Simulation summary

Calculations on BiCuF5 in #15 with HSE06 yield a calculated bandgap energy of 4.51 eV.
With r2SCAN, we obtain for BCa2P2Ru2 in #12 a DOS at the Fermi level of 0.29 per eV per atom.
Calculations on Zr2Cr4Fe3C3 in C2/c with r2SCAN yield a magnetic moment of 0.86 μB/atom.
Calculations on Cu3Ti2 in #139 with r2SCAN yield a heat of formation of -0.10 eV/atom. In experiments on it, the formation enthalpy is -46.8 kJ/mol (calorimetry).
With r²SCAN+rVV10, we obtain for Nb3Se2Te6W in #44 a heat of formation of -0.51 eV/atom.
With r2SCAN, we obtain for Na2Sb2SrZn in #26 a band gap E_g neglecting spin-orbit coupling (r2SCAN) of 0.45 eV.
Calculations on BaF11Zr2 in #72 with r2SCAN yield a mean Bader atomic volume of barium of 24.4 Å³, a mean Bader atomic volume of zirconium of 9.8 Å³ and a mean Bader atomic volume of fluorine of 15.9 Å³.
With HSE06, we obtain for PdPu2RbS4 in #63 a calculated bandgap energy of 0.00 eV.